First-principles data

crystal & method & computed E$_g$ (direct) [eV] & experimental value \\
\hline
defect chalcopyrite zinc aluminum selenide & r²SCAN & 2.916 & band gap = 3.52 eV (13 K, optical energy gap) \\